Fe4CoCuAs4 in #82 was studied in r2SCAN, where its E_form equals -0.02 eV atom⁻¹. the cubic Laves phase SrIr2 (100) surface was studied in r2SCAN, where its vacuum work function equals 3.27 eV. Within PBE0, beta-Li3TaO4 in C2/c is found to have a PBE0 band gap of 7.01 eV. As measured, it has a smallest direct gap of 4.85 eV (diffuse reflectance). Hf2GeTe2 in #194 was studied in r2SCAN+D4, where its E_form equals -0.82 eV atom⁻¹. Within r2SCAN, the Ni3Pt2 (-121) surface in #2 is found to have a vacuum work function of 5.09 eV. Ni4Zn3Te in #129 was studied in r2SCAN, where its E_form equals -0.22 eV atom⁻¹. the CsKNa2Li12Si4O16 (130) surface in #87 was studied in r2SCAN, where its γ_surf equals 0.80 J m⁻². Within r2SCAN, Sr3Ca(O2)4 in #123 is found to have an average volume per atom of 13.5 Å³ per atom. The (100) surface of Ba2BeSiO2N2 in C2 was studied in r2SCAN+rVV10, where its depth of the valence band maximum below the vacuum level in semilocal DFT equals 1.78 eV and its E_vac − E_CBM (semilocal DFT) equals -1.56 eV. Ir2HgAl3 in #129 was studied in r2SCAN, where its E_form equals -0.55 eV atom⁻¹. Within r2SCAN+rVV10, CsSc7In6Te14 in #148 is found to have an E_form of -1.05 eV atom⁻¹. Within r2SCAN, averaged at 300 K, over all directions, double perovskite Sr2AlTaO6 is found to have an average hole effective mass of 1.80 m_e.